## InSbSTe2 (R3m), sheet, 1 layer
r2SCAN+D3(BJ) results
remark: doubtful
electron affinity χ: 5.25 eV

## WTe2 (Pmn21), sheet, 2 layers
PBE+D3(BJ) results
work function: 4.38 eV
observed: WTe2 (Pmn21): work function 4.9 eV ((001) face, laser ARPES)

## ordered Mg0.5Zn0.5S0.5Se0.5 (P3m1, #156)
GGA-PBE results
formation energy per atom: -0.99 eV/atom

## ordered AlP0.5As0.5 (P3m1, #156)
r2SCAN+D3(BJ) results
calculated lowest direct bandgap: 2.359 eV